Simulation summary

At the PBE level, the (100) surface plane of TiVW$_2$N$_2$ (No. 44) (film 8.4 angstroms in thickness) shows a work function of 3.84 eV.

According to r²SCAN+rVV10, neutral oxygen in an interstitial position in LaPd$_2$Sb$_2$ (No. 129) (30 atoms/cell) has a density of states within about 0.4 eV of the Fermi level of 0.401 states/eV per atom.

According to WC, K (Im-3m) (remark: doubtful: the pseudopotential, basis or grid may have caused an error) has a density of states within about 0.4 eV of the Fermi level of 0.691 states/eV per atom.

According to rev-vdW-DF2, a tellurium-on-selenium substitution (site 1 of 2) in W$_3$MoS$_4$Se$_4$ (No. 25) (on 1 of 8 sublattice sites) has a substitution energy of 0.96 eV.

At the PBE level, an yttrium-on-hafnium substitution in tetragonal hafnium(IV) oxide (biaxial ε$_∥$ = +0.75% on (001), doping level 1/8) shows a net spin moment of the cell of 0.998 μB and a largest spin moment on one atom of 0.070 μB.

According to PBE, BaSrTiRuO6 (P4mm) has a net magnetic moment of 0.07 μB per atom.

According to PBEsol, Zn substituting for Ga in a sheet of GaSe (1 in 18) has a lattice constant a of 3.771 Å, a height between the outermost atoms of 4.837 Å, a mean distance from the doped site to its 4 nearest neighbours of 2.436 Å and a change in area per atom of 0.887 %.

At the PBEsol level, Hf$_4$AuZn (No. 12) shows a mean distance from Hf to its 12 nearest neighbours of 3.052 Å.

At the PBE level, Pd$_2$GeSi (No. 26) shows a formation energy of -0.46 eV per atom.

At the LDA level, the (101) surface of Fe2B (I4/mcm) (4.7 Å film) shows a net magnetic moment of 1.25 μB per atom.

At the PBE level, the (100) surface plane of B31 rhodium monogermanide (film 5.7 angstroms in thickness) (remark: doubtful: it includes the strain energy of another functional's geometry) shows a surface energy of 1.89 J/m².

At the PBE level, the (11$\bar{2}$0) surface plane of InGaSb$_2$ (No. 156) (film 4.5 angstroms in thickness) shows an ionization potential of 5.01 eV.

At the r2SCAN level, a neutral tantalum interstitial in TaSTe (No. 119) (24-atom host supercell, chemical potentials taken from the elemental phases) shows a formation energy of -1.07 eV.

In experiments on Na3SbO4 (P2/c), a = 5.795, b = 6.595, c = 5.418 Å (diffraction, on the paper's own axes). At the PBEsol level, trisodium antimonate (No. 13) shows a density of 4.293 g/cm³, a mean distance to the nearest neighbour of 2.113 Å, a lattice constant a of 5.809 Å, a lattice constant b of 6.602 Å, a lattice constant c of 5.452 Å and a β of the conventional cell of 109.5 °.

According to SevenNet-l3i5 (machine-learned potential), a lead-on-gallium substitution in FeGa (No. 221) (on 1 of 16 sublattice sites) has a substitution energy of 2.59 eV.

At the PBEsol level, a neutral Ge-on-Si antisite in SnSiGe2 (Pmn21) (32-atom cell, from the pure elements) shows a formation energy of -0.06 eV.

According to rev-vdW-DF2, a neutral Se-on-Mo antisite (site 1 of 3) in WMo3Se8 (Pmm2) (24-atom cell) has a mean outward shift of the defect site's first shell of neighbours of 0.105 Å and a largest shift of a host atom of 0.176 Å.

According to PBEsol, Mn$_6$MgInC$_2$ (No. 225) has a net magnetic moment of 0.95 μB per atom.

According to GFN1-xTB (tight binding), a neutral S-on-Se antisite in NbMoS2Se2 (P-6m2) (24-atom cell) has a density of states within about 0.4 eV of the Fermi level of 0.571 states/eV per atom.

According to PBE, the (010) surface plane of WMoGe$_2$Si$_2$ (No. 38) (film 9.3 angstroms in thickness) has a mean distance to the nearest neighbour of 2.558 Å, a distance between the film's outermost nuclei of 7.438 Å and a shortest distance between two atoms of 2.532 Å.

According to PBE, the (110) surface plane of zincblende indium monophosphide (No. 216) (film 8.4 angstroms in thickness) has a mean distance to the nearest neighbour of 2.554 Å, a distance between the film's outermost nuclei of 6.804 Å and a shortest distance between two atoms of 2.544 Å.

At the PBEsol level, the (100) surface plane of anti-K2NiF4-type Ca$_4$As$_2$O (film 4.5 angstroms in thickness) shows an ionization potential of 3.21 eV.

According to LDA, Pb substituting for Sc in LuScO3 (P3m1) (1 in 6) (remark: doubtful) has a net spin moment of the cell of 0.105 μB and a largest spin moment on one atom of 0.028 μB.

Measurements on GaAlO3 (alloy, R-3c) find a band gap of 6.45 eV (film, XPS energy-loss onset). According to LDA, GaAlO3 (R32) has a calculated band gap of 4.33 eV.